When the (11-20) surface of VWCN in R3m (7.6 Å film) is calculated with PBE, the mean distance to the nearest neighbour is 1.951 Å, the distance between the film's outermost nuclei is 6.337 Å and the shortest distance between two atoms is 1.851 Å.

Experimentally, bulk Ag (Fm-3m) has a band gap of 0 eV (a metal, no gap). When the (111) surface of Ag in Fm-3m (21.5 Å film) is calculated with LDA, the calculated band gap is 0.0 eV.

We ran r2SCAN on the neutral point defect V_{Na} (site 3 of 3) in Mn2Na14O9 in No. 147 (cell size N_atoms = 25) and found that its largest shift of a host atom is 0.479 Å.

As measured, Li2O3Si (Cmc21) has a = 9.394, b = 5.404, c = 4.649 Å (298 K, diffraction, on the paper's own axes) and a density of 2.52 g/cm³ (298 K). When Li2O3Si in No. 36 is calculated with r2SCAN, the lattice constant a is 9.352 Å, the lattice constant b is 5.353 Å, the lattice constant c is 4.654 Å, the density is 2.564 g/cm³, the mean distance to the nearest neighbour is 1.718 Å and the shortest distance between two atoms is 1.596 Å.